Calculated properties

| crystal | space group | system | method | result | experiment |
|---|---|---|---|---|---|
| orthorhombic SrLiSb | Pnma, #62 | - | r2SCAN+rVV10 | formation energy -1.14 eV/atom | - |
| rhombohedral ordered Bi<sub>2</sub>Te<sub>2.5</sub>S<sub>0.5</sub> | R-3m, #166 | temperature: 600, bands: hse06, carriers: holes, doping: 19 | AMSET without the carriers' screening of phonons (r2SCAN's bands fitted to HSE06's, with spin-orbit coupling) | Seebeck coefficient with 10¹⁹ holes per cm³ at 600 K by AMSET 27 μV/K; peak power factor with holes at 600 K by AMSET 9.5 μW/(cm K²); peak power factor with holes at 600 K by AMSET along the best axis 12.6 μW/(cm K²); ratio of the best axis's peak power factor with holes at 600 K by AMSET to the worst axis's at that doping 3.5; peak figure of merit with holes at 600 K for an assumed lattice 0.42 | - |
| K3In4Bi4 | Immm | (101) surface | r2SCAN+rVV10 | surface energy 0.35 J/m2 | - |
| BaCeO3 | Pm-3m | - | DFT-HSE06 | calculated least direct gap 4.54 eV; density 6.24 g/cm³; energy above competing phases 44 meV/atom | BaCeO3 (Pnma): band gap = 4.1 eV (optical absorption); BaCeO3 (perovskite type, Pnma): density = 6.355 g/cm³ (X-ray cell volume) |
| rhombohedral MgBi<sub>2</sub>Te<sub>4</sub> | R-3m, #166 | - | DFT-HSE06 | calculated least direct gap 1.36 eV; calculated band gap with spin-orbit coupling 0.37 eV | - |
| GeSi2O6 | C2 | - | DFT-HSE06 | formation energy -2.50 eV/atom | - |
| Nb4NiGe | I422 | (103) surface, no spin | DFT-r2SCAN | surface energy 2.58 J/m2 | - |
| orthorhombic Sn<sub>2</sub>Ir<sub>2</sub>Ca<sub>3</sub> | Pbcm, #57 | - | r2SCAN+rVV10 | shear modulus 35 GPa; Young's modulus 90 GPa | - |